Calculated properties

trigonal BaCoON in #144
functional: r2SCAN+rVV10
site magnetic moment (max.): 2.05 μ_B
volume magnetization μ0M: 0.00 T
E(lowest non-FM order) − E(FM): -377 meV per magnetic atom

USeS in P-62m
functional: r²SCAN
site magnetic moment (max.): 1.94 μ_B
volume magnetization μ0M: 0.00 T
modulus of the electron spin polarization P(EF): 0.0 %
E(lowest non-FM order) − E(FM): -31 meV per magnetic atom
expt.: USeS (Pnma): net moment 0.363 μB/atom (at 2 K, by SQUID magnetometry, on a single crystal)

monoclinic Gd4Mg3Co2 in #10
functional: r²SCAN
site magnetic moment (max.): 7.27 μ_B
volume magnetization μ0M: 1.52 T
modulus of the electron spin polarization P(EF): 0.0 %

orthorhombic Ni2MnGe in #59
functional: r²SCAN
site magnetic moment (max.): 3.62 μ_B
volume magnetization μ0M: 1.08 T
modulus of the electron spin polarization P(EF): 13 %
E(lowest non-FM order) − E(FM): 87 meV per magnetic atom

wolframite-type MnMoO4 in P2/c
functional: r²SCAN
site magnetic moment (max.): 3.96 μ_B
volume magnetization μ0M: 0.00 T
E(lowest non-FM order) − E(FM): -35 meV per magnetic atom

tetragonal iron(III) tellurate (Fe2TeO6) in #136
functional: r²SCAN
site magnetic moment (max.): 3.90 μ_B
volume magnetization μ0M: 0.00 T
E(lowest non-FM order) − E(FM): -128 meV per magnetic atom
expt.: ordered moment 4.35 μB (for Fe, 3 K, neutron powder diffraction)

Cr2F9 in P1
functional: r2SCAN+U
remark: the magnetic order is undecided
site magnetic moment (max.): 1.24 μ_B
volume magnetization μ0M: 0.26 T
modulus of the electron spin polarization P(EF): 100 %
E(lowest non-FM order) − E(FM): 3 meV per magnetic atom

Li2Fe3TeO8 in C2/m
functional: r2SCAN+U
site magnetic moment (max.): 3.95 μ_B
volume magnetization μ0M: 0.00 T
E(lowest non-FM order) − E(FM): -13 meV per magnetic atom

Cr2MnCoP2 in P21/m
functional: r²SCAN
site magnetic moment (max.): 2.72 μ_B
volume magnetization μ0M: 0.00 T
modulus of the electron spin polarization P(EF): 0.0 %

CeMnGe in P4/nmm
functional: GGA-PBE
site magnetic moment (max.): 2.90 μ_B
volume magnetization μ0M: 0.00 T
modulus of the electron spin polarization P(EF): 0.0 %
expt.: ordered moment 2.3 μB (for Mn, 295 K, neutron powder diffraction)

Sr2TiReO6 in I4/m
functional: r2SCAN+U
site magnetic moment (max.): 1.21 μ_B
volume magnetization μ0M: 0.00 T

orthorhombic NpV2PoO8 in #44
functional: r²SCAN
site magnetic moment (max.): 3.04 μ_B
volume magnetization μ0M: 0.34 T
E(lowest non-FM order) − E(FM): 31 meV per magnetic atom

Mn2Pt in Pnma
functional: r²SCAN
site magnetic moment (max.): 3.91 μ_B
volume magnetization μ0M: 0.05 T
modulus of the electron spin polarization P(EF): 25 %
E(lowest non-FM order) − E(FM): -188 meV per magnetic atom

triclinic PbFeSbBr7 in #2
functional: r2SCAN+rVV10
remark: the magnetic order is undecided
site magnetic moment (max.): 3.58 μ_B
volume magnetization μ0M: 0.15 T
E(lowest non-FM order) − E(FM): 0.0 meV per magnetic atom

cubic CsMnMoCl6 in #216
functional: GGA-PBE
site magnetic moment (max.): 4.31 μ_B
volume magnetization μ0M: 0.00 T
E(lowest non-FM order) − E(FM): -24 meV per magnetic atom

monoclinic NpBe2Si2 in #12
functional: r²SCAN
remark: the magnetic order is undecided
site magnetic moment (max.): 3.52 μ_B
volume magnetization μ0M: 0.00 T
modulus of the electron spin polarization P(EF): 0.0 %
E(lowest non-FM order) − E(FM): -3 meV per magnetic atom

double perovskite Sr2InReO6
functional: r²SCAN
site magnetic moment (max.): 0.91 μ_B
volume magnetization μ0M: 0.18 T
E(lowest non-FM order) − E(FM): 8 meV per magnetic atom

wurtzite manganous oxide in #186
functional: r2SCAN+U+rVV10
site magnetic moment (max.): 4.00 μ_B
volume magnetization μ0M: 0.00 T
E(lowest non-FM order) − E(FM): -147 meV per magnetic atom
expt.: MnO (Fm-3m): ordered moment 5 μB (for Mn, neutron diffraction)

cubic iron dioxide (FeO2) in #205
functional: r2SCAN+U
remark: the magnetic order is undecided
site magnetic moment (max.): 3.91 μ_B
volume magnetization μ0M: 0.00 T

tetragonal MnFeVO6 in #113
functional: r2SCAN+U
site magnetic moment (max.): 3.90 μ_B
volume magnetization μ0M: 0.00 T
E(lowest non-FM order) − E(FM): -51.2 meV per magnetic atom

orthorhombic Y2FeC4 in #72
functional: r²SCAN
remark: the magnetic order is undecided
site magnetic moment (max.): 0.52 μ_B
volume magnetization μ0M: 0.00 T
modulus of the electron spin polarization P(EF): 0.0 %
E(lowest non-FM order) − E(FM): -1 meV per magnetic atom

tetragonal K2OsTaO6 in #123
functional: r²SCAN
site magnetic moment (max.): 1.02 μ_B
volume magnetization μ0M: 0.00 T
E(lowest non-FM order) − E(FM): -232 meV per magnetic atom

monoclinic BaCrSeS in #11
functional: GGA-PBE
site magnetic moment (max.): 2.93 μ_B
volume magnetization μ0M: 0.00 T
E(lowest non-FM order) − E(FM): -311 meV per magnetic atom

orthorhombic ZnMnF4 in #30
functional: r2SCAN+U
site magnetic moment (max.): 4.22 μ_B
volume magnetization μ0M: 0.00 T
E(lowest non-FM order) − E(FM): -8.4 meV per magnetic atom

cubic KCuNiF6 in #216
functional: r2SCAN+U
site magnetic moment (max.): 1.61 μ_B
volume magnetization μ0M: 0.00 T

double perovskite Sr2CrSbO6 in #12
functional: r2SCAN+rVV10
site magnetic moment (max.): 2.39 μ_B
volume magnetization μ0M: 0.00 T
E(lowest non-FM order) − E(FM): -1 meV per magnetic atom
expt.: Sr2CrSbO6 (P-1): ordered moment 2.368 μB (for Cr, 2 K, neutron powder diffraction)

monoclinic MnScTiO4 in #15
functional: r2SCAN+U
site magnetic moment (max.): 4.07 μ_B
volume magnetization μ0M: 0.00 T
E(lowest non-FM order) − E(FM): -18 meV per magnetic atom

YbNi2H7 in C2/m
functional: r²SCAN
site magnetic moment (max.): 0.29 μ_B
volume magnetization μ0M: 0.00 T
modulus of the electron spin polarization P(EF): 66 %
E(lowest non-FM order) − E(FM): 6 meV per magnetic atom

tetragonal Rb2MnCrF6 in #123
functional: r2SCAN+U
site magnetic moment (max.): 4.20 μ_B
volume magnetization μ0M: 0.00 T
E(lowest non-FM order) − E(FM): -18 meV per magnetic atom

Co2VO4 in Imma
functional: r2SCAN+U
remark: the magnetic order is undecided
site magnetic moment (max.): 2.56 μ_B
volume magnetization μ0M: 0.16 T
E(lowest non-FM order) − E(FM): -22 meV per magnetic atom
expt.: Co2VO4 (spinel, Fd-3m): saturation moment per atom 0.03 μB (4.2 K)

monoclinic Rb2AuF4 in #14
functional: GGA-PBE
site magnetic moment (max.): 0.52 μ_B
volume magnetization μ0M: 0.07 T
E(lowest non-FM order) − E(FM): 0.0 meV per magnetic atom

orthorhombic rhenium(IV) fluoride (ReF4) in #43
functional: r²SCAN
site magnetic moment (max.): 1.28 μ_B
volume magnetization μ0M: 0.00 T
E(lowest non-FM order) − E(FM): -51.3 meV per magnetic atom